Simulation summary

According to DFT-PBEsol, FeSO4 in Pnma (+2% uniaxial strain along [001]) has an a of 8.632 Å, a length of lattice vector b of 6.643 Å, a cell parameter along the c axis of 4.903 Å, a ρ of 3.589 g/cm³, an average nearest-neighbor distance of 1.570 Å and a shortest bond length from S to its first coordination sphere of 1.474 Å. Experimentally, FeSO4 (Pnma) has a = 8.704, b = 6.801, c = 4.787 Å (293 K, diffraction, on the paper's own axes). Experimentally, unstrained FeSO4 (orthorhombic) has a density of 3.65 g/cm³ (298 K).
According to DFT-r2SCAN, AgLa2Sb4Zn in #115 (-1% biaxial strain in the (001) plane) has an a of 4.394 Å, a cell parameter along the c axis of 10.95 Å, a ρ of 7.370 g/cm³, an average nearest-neighbor distance of 3.022 Å, a shortest bond length from La to its first coordination sphere of 3.322 Å and a maximum distance from La to its first-shell neighbors of 3.686 Å.
At the DFT-r2SCAN level, O3W in #113 shows an a of 7.563 Å, a cell parameter along the c axis of 3.900 Å and a ρ of 6.902 g/cm³. Experimentally, O3W (P21/c) has a density of 7.16 g/cm³ (specific gravity).
According to DFT-PBE, Co3PdSi8 in #65 (at 4 GPa) has an a of 7.623 Å, a length of lattice vector b of 10.99 Å, a cell parameter along the c axis of 3.789 Å, a ρ of 5.311 g/cm³, an average nearest-neighbor distance of 2.305 Å and an average Pd-site bond length (8 nearest neighbors) of 2.454 Å.
At the DFT-PBEsol level, CoCu2Ga in #225 shows an a of 5.707 Å, a ρ of 9.138 g/cm³ and an average nearest-neighbor distance of 2.471 Å.
At the PBE+D3(BJ) level, AsCdTe3 in #12 (-2% biaxial strain in the (001) plane) shows an a of 6.871 Å, a length of lattice vector b of 11.95 Å, a cell parameter along the c axis of 7.609 Å, a ρ of 6.349 g/cm³, an average nearest-neighbor distance of 2.645 Å and a shortest bond length from As to its first coordination sphere of 2.545 Å.
According to DFT-PBEsol, Ge3Si11 in #160 (-1% uniaxial strain along [0001]) has an a of 3.883 Å, a cell parameter along the c axis of 65.71 Å, a ρ of 3.059 g/cm³, an average nearest-neighbor distance of 2.351 Å, a shortest bond length from Ge to its first coordination sphere of 2.378 Å and a maximum distance from Ge to its first-shell neighbors of 2.430 Å.
According to DFT-PBE, SnGe3HfSiN8 in Pm has an a of 8.174 Å, a length of lattice vector b of 3.194 Å, a cell parameter along the c axis of 8.414 Å, a ρ of 5.654 g/cm³, an average nearest-neighbor distance of 1.863 Å and a conventional-cell β of 118.8 °.